Calculated properties

compound	functional	cell length a [angstrom]	observed
spinel mercury indium sulfide	PBE	11.053	a = 10.812 Å